Simulation summary

When monoclinic Al2AsN (space group Cm, #8) is calculated with r²SCAN, the atomic volume is 15.4 Å^3/atom.
We ran SevenNet-0 (machine-learned potential) on a Ni atom occupying a Zn lattice site (NiZn) in rhombohedral ZnCa (space group R-3m, #166) (substitution level 1/14) and found that its substitution energy is 0.21 eV.
We ran GGA-PBEsol on a C atom occupying a N lattice site (CN) in monoclinic Ni2CoMgN (space group P2/m, #10) (substitution level 1/6) and found that its density of states within about 0.4 eV of the Fermi energy is 0.687 states/eV per atom, its spin polarization near the Fermi level is -10.55 %, its M_tot per cell is 7.286 Bohr magnetons and its maximum site-projected spin moment is 0.985 Bohr magnetons.
When the (001) surface of SnO2 (space group Fd-3m) (6.7 Å film) is calculated with DFT-LDA, the E_vac − E_VBM is 6.72 eV. Experimentally, SnO2 (P42/mnm) has an ionisation energy of 7.9 eV.
We ran HSE06+D3(BJ) on a two-dimensional structure of tetragonal Hf2SiAsTe2 (space group P-4m2, #115) (2 ML) and found that its work function Φ is 4.48 eV.
When the rutile titania (001) surface (space group P4_2/mnm, #136) (7.4 Å thick film) is calculated with DFT-LDA, the calculated Eg is 1.45 eV. In experiments on bulk TiO2 (rutile, P42/mnm), the band gap is 3.05 eV.
We ran DFT-LDA on a Zr atom occupying a Ti lattice site (ZrTi) in tetragonal Zn6AgTi (space group P4/mmm, #123) (substitution level 1/4) (remark: doubtful: it includes the strain energy of another functional's geometry) and found that its substitution energy is -0.23 eV.
We ran r2SCAN+rVV10 on a neutral O-site vacancy (VO) (next to 2 Hf and 1 Ti) in monoclinic Ti2HfSiO8 (space group P2/m, #10) (cell size N_atoms = 48) and found that its M_tot per cell is 0.008 Bohr magnetons and its maximum site-projected spin moment is 0.271 Bohr magnetons.
When monoclinic TiCr2O4 (space group C2/c, #15) is calculated with vdW-DF-cx, the maximum site-projected spin moment is 3.331 Bohr magnetons.
We ran r2SCAN+rVV10 on the (010) surface of ScTeSe (space group Cmcm) (7.2 Å film) and found that its γ_surf is 0.81 J/m².
We ran EAM (force field) on Co3Ag (space group P-6m2) and found that its min. optical phonon freq. at Γ (imag. as negative) is 70.31 cm^-1.
When a Hf atom occupying a Sc lattice site (HfSc) in full-Heusler InNi2Sc (substitution level 1/8) is calculated with DFT-LDA, the density of states within about 0.4 eV of the Fermi energy is 0.673 states/eV per atom.
We ran GGA-PBEsol on the hexagonal Ni2ScSb (10-10) surface (space group P6_3/mmc, #194) (3.6 Å thick film) and found that its γ_surf is 2.01 J/m².
We ran HISS on the rhombohedral PdFeLa2O6 (11-20) surface (space group R-3, #148) (5.6 Å thick film) (remark: not the ground state) and found that its calculated Eg is 1.66 eV.
We ran LDA (VWN) on cubic chromium mononitride (remark: not the ground state) and found that its total magnetic moment per atom is 0.74 μB/atom.
When the trigonal CrRbSe2 (11-20) surface (space group P-3m1, #164) (7.6 Å thick film) is calculated with PBEsol+DMFT, the calculated Eg is 0.34 eV.
We ran DFT-LDA on the tetragonal Rh3Ir4 (001) surface (space group I4/mmm, #139) (13.3 Å thick film) (remark: doubtful: it includes the strain energy of another functional's geometry) and found that its γ_surf is 3.06 J/m².
We ran GGA-PBEsol on the rhombohedral Sn2SrAs2 (11-20) surface (space group R-3m, #166) (8.4 Å thick film) and found that its calculated minimum direct band gap is 0.206 eV.
When a two-dimensional structure of In8Te3Se3S2 is calculated with HSE, the enthalpy of formation is -0.56 eV per atom.
When monoclinic TaAlSe3S (space group C2/m, #12) is calculated with rev-vdW-DF2, the enthalpy of formation is -0.81 eV per atom.
When a neutral Ru-site vacancy (VRu) (site 3 of 3) in tetragonal Al4CuRu3 (space group P4/mmm, #123) (cell size N_atoms = 32) is calculated with r²SCAN, the average displacement of first-nearest-neighbor atoms away from the defect site is -0.004 Å and the maximum host-atom displacement is 0.091 Å.
When tetragonal ordered PuSe0.5S0.5 (space group P4/mmm, #123) is calculated with rMS-RPBEl, the density of states within about 0.4 eV of the Fermi energy is 2.829 states/eV per atom, the spin polarization near the Fermi level is 92.57 %, the maximum site-projected spin moment is 5.493 Bohr magnetons and the PuSe–PuS mixing energy (Fm-3m endmembers as reference) is 24.79 meV per atom.
When the neutral Bi self-interstitial (Bi_i) in rhombohedral BiTlLiCs (space group R3m, #160) (32-atom supercell, referenced to the pure elements) is calculated with SG4 (remark: doubtful: it includes the strain energy of another functional's geometry), the E_f is 0.71 eV.
When the (110) surface of Sc5Zn4Al (space group P4/mmm) (9.3 Å film) is calculated with r²SCAN, the average nearest-neighbour interatomic distance is 2.843 Å, the slab thickness d between the centres of the outermost atoms is 7.332 Å and the minimum distance between any two atoms is 2.809 Å.
When the tetragonal Mo3NbTa2 (110) surface (space group P4/mmm, #123) (4.5 Å thick film) is calculated with PET-OMat-S (machine-learned potential), the γ_surf is 2.50 J/m².
When orthorhombic Al4Zn3La2Mg (space group C222, #21) is calculated with r²SCAN, the a-axis lattice constant is 6.130 Å, the lattice constant b is 6.136 Å and the cell parameter along the c axis is 11.06 Å.
We ran r²SCAN on a neutral Ru-site vacancy (VRu) (7-fold site) in triclinic Pt2Ru3La8 (space group P-1, #2) (26-atom supercell, referenced to the pure elements) and found that its E_f is 0.77 eV.
We ran r2SCAN+SOC on a neutral Pd-site vacancy (VPd) in cubic PdPtHfSc (space group F-43m, #216) (cell size N_atoms = 32) and found that its density of states within about 0.4 eV of the Fermi energy is 0.761 states/eV per atom.
We ran GGA-PBEsol on orthorhombic PdRb2F3Br (space group Amm2, #38) and found that its shear modulus (VRH average) is 9.38 GPa, its Young's modulus (Voigt–Reuss–Hill average) is 24.04 GPa, its isotropic Poisson ratio (VRH) is 0.282, its longitudinal wave velocity of the polycrystalline aggregate is 2.654 km/s and its aggregate shear-wave velocity VS is 1.463 km/s.
When the (100) surface of ReCr2O6 (space group P42/mnm) (4.5 Å film) is calculated with HSE, the maximum site-projected spin moment is 2.498 Bohr magnetons.
We ran r²SCAN on a Ti atom occupying an Y lattice site (TiY) in delafossite CuYO2 (space group R-3m, #166) (substitution level 1/7) (remark: doubtful) and found that its cell parameter along the c axis is 17.01 Å.
When orthorhombic AlW5Ta6 (space group Immm, #71) is calculated with SG4, the density of states within about 0.4 eV of the Fermi energy is 0.692 states/eV per atom.